First-principles data

Within revPBE, ordered Ta0.25Nb0.75O2 (#12) (under uniaxial strain of -2% in the [100] direction) is found to have a mean density of states in a window of roughly ±0.4 eV centred on EF of 0.479 states/eV per atom.

Within LDA, an isolated sheet of TiSnSe4 is found to have a mean density of states in a window of roughly ±0.2 eV centred on EF of 0.209 states/eV per atom.

Within PET-OMat-S (machine-learned potential), Ba3CaP2O (#123) is found to have a C11 of 43.67 GPa, a C12 of 15.78 GPa, a C13 of 19.15 GPa, a C33 of 104.7 GPa and a C44 of -18.42 GPa.

MoRu2Ir2Al4 (#156) was studied in r²SCAN, where its mean density of states in a window of roughly ±0.2 eV centred on EF equals 0.690 states/eV per atom.

ordered Na0.75Li0.25Br (#215) was studied in MS2 (remark: doubtful), where its harmonic mean of the directional hole effective masses equals 1.868 m₀.

Within PBE, Ni6BSi2 (#189) (+1% biaxial strain parallel to (0001), zero out-of-plane strain) is found to have a mean density of states in a window of roughly ±0.2 eV centred on EF of 0.472 states/eV per atom, an energy relative to the unstrained structure of 3.004 meV per atom and an average in-plane normal stress (+ tensile, − compressive) of 4.497 GPa.

Within r²SCAN, Hf5InN6 (#12) is found to have a formation enthalpy of -1.54 eV per atom.

Nb2Pb4C3Ge3 (#156) was studied in LDA (remark: doubtful: it includes the strain energy of another functional's geometry), where its formation enthalpy equals 0.74 eV per atom.

Mg2Pd3O8 (P63mc) (+2.25% shear strain between [1-100] and [0001]) was studied in PBE0@PBE, where its calculated bandgap equals 3.21 eV.

Ge5Si7 (#8) ((001) in-plane biaxial strain of -0.5%) was studied in GFN1-xTB (tight binding), where its volume per atom equals 22.8 Å³ per atom.

Within MACE-MPA-0 (machine-learned potential), layered LiCoO2 (R-3m) is found to have a Voigt–Reuss–Hill shear modulus of 62.14 GPa, an E_VRH of 163.2 GPa, a C11 of 290.5 GPa, a C12 of 114.4 GPa, a C13 of 70.36 GPa and a C33 of 235.9 GPa. Experimentally, LiCoO2 (R-3m) has a shear modulus of 80 GPa (pulse-echo ultrasound) and a Young's modulus of 191 GPa (nanoindentation).

ordered Mg0.5Zn0.5GeO3 (#146) was studied in MACE-MPA-0+D3(BJ) (machine-learned potential), where its compression modulus equals 172 GPa.

Co2NiCu2 (R3m) was studied in MACE-MPA-0 (machine-learned potential), where its Voigt–Reuss–Hill shear modulus equals 77.60 GPa, its E_VRH equals 201.9 GPa, its C11 equals 302.6 GPa, its C12 equals 120.4 GPa, its C13 equals 91.66 GPa and its C33 equals 312.5 GPa.

Within PBE, GeSi2O6 (#21) (at 8 GPa) (remark: doubtful) is found to have a min. Ge–1NN distance of 1.724 angstrom and a distance from Ge to its farthest first-shell neighbor of 1.724 angstrom.

CuSe (#129) (+1.6% strain along [110], no Poisson relaxation) was studied in PBE+D3(BJ), where its mean density of states in a window of roughly ±0.2 eV centred on EF equals 0.697 states/eV per atom, its average band velocity magnitude at EF equals 4.591 10⁵ m/s, its energy relative to the unstrained structure equals 0.937 meV per atom and its σ (uniaxial, tension positive) equals 1.243 GPa.

Within LDA, Sn4Ge3Si5 (Cm) (+1% biaxial strain in the (010) plane) is found to have an a-axis length of 11.48 angstrom, a length of lattice vector b of 4.083 angstrom, a c of 13.83 angstrom, a mass density of 4.268 g cm⁻³, a mean nearest-neighbor separation of 2.441 angstrom and a min. Si–1NN distance of 2.315 angstrom.

TiMoCN (#160) was studied in SevenNet-0 (machine-learned potential), where its C44 equals 69.83 GPa, its ν_VRH equals 0.396, its longitudinal sound velocity vl (polycrystalline) equals 6.925 km s⁻¹, its transverse elastic wave velocity in the polycrystal equals 2.878 km s⁻¹ and its θD^el equals 449.8 K.

ordered Fe2As0.5P0.5 (#99) was studied in TPSS, where its mean density of states in a window of roughly ±0.4 eV centred on EF equals 0.935 states/eV per atom and its largest local spin magnetic moment μ_spin equals 2.068 μB.

Within rSCAN, Rb2ZnPtCl6 (#164) (remark: doubtful: it includes the strain energy of another functional's geometry) is found to have a formation enthalpy of -1.32 eV per atom.

monoclinic AlNbO4 (C2/m) (+1% uniaxial strain along [001], other dimensions held) was studied in PBEsol, where its harmonic mean of the directional hole effective masses equals 2.889 m₀, its energy relative to the unstrained structure equals 1.107 meV per atom and its σ (uniaxial, tension positive) equals 3.195 GPa.

Within PBEsol, ordered Cd0.5Zn0.5S (#156) (-3.6% strain along [0001], no Poisson relaxation) (remark: without LO-TO splitting) is found to have a highest phonon wavenumber at q = 0 (without LO–TO splitting) of 346 cm-1.

Bi2VPO8 (#82) was studied in PET-OMAD-S (machine-learned potential), where its wavenumber of the lowest-lying optical phonon at the Brillouin zone centre (negative if imaginary) equals 74.66 cm-1.

PdCu2AuSn2 (#107) was studied in PBEsol, where its calculated bandgap equals 0.00 eV.

SrMgI4 (R-3m) was studied in rev-vdW-DF2, where its wavenumber of the lowest-lying optical phonon at the Brillouin zone centre (negative if imaginary) equals -133.6 cm-1.

Within MACE-MPA-0+D3(BJ) (machine-learned potential), WMoSe4 (Pmma) (-2% biaxial strain in the (100) plane) is found to have a volume per atom of 20.0 Å³ per atom.

Within r²SCAN, ordered In0.5Ga0.5N (#166) (with the lattice vectors of InAlN2) is found to have a calculated bandgap of 1.40 eV. In experiments on In0.5Ga0.5N (alloy, wurtzite, P63mc), the band gap is 1.75 eV (film, 295 K, optical absorption).

AgTiV2O6 (#8) was studied in r²SCAN, where its largest local spin magnetic moment μ_spin equals 1.412 μB.

KNa2Cl3 (#71) (+3% strain along [100], no Poisson relaxation) was studied in PBEsol, where its mean nearest-neighbor separation equals 2.849 angstrom, its min. K–1NN distance equals 2.949 angstrom and its distance from K to its farthest first-shell neighbor equals 3.074 angstrom.

Cu3PS2Se2 (#5) (sheared by +6.75% between the [100] and [010] axes) was studied in PBE, where its calculated direct gap Eg,dir equals 0.461 eV.

Within GW (G₀W₀@PBE), β-GaN is found to have a calculated bandgap of 2.62 eV. In the lab, it shows a band gap of 3.3 eV (zincblende, 0 K, direct).

Within Stillinger-Weber (force field), Cd4Zn3S7 (#44) is found to have a wavenumber of the lowest-lying optical phonon at the Brillouin zone centre (negative if imaginary) of 58.43 cm-1.

Within PET-MAD-S 1.6 (machine-learned potential), Cu2NF (#115) is found to have a volume per atom of 11.5 Å³ per atom.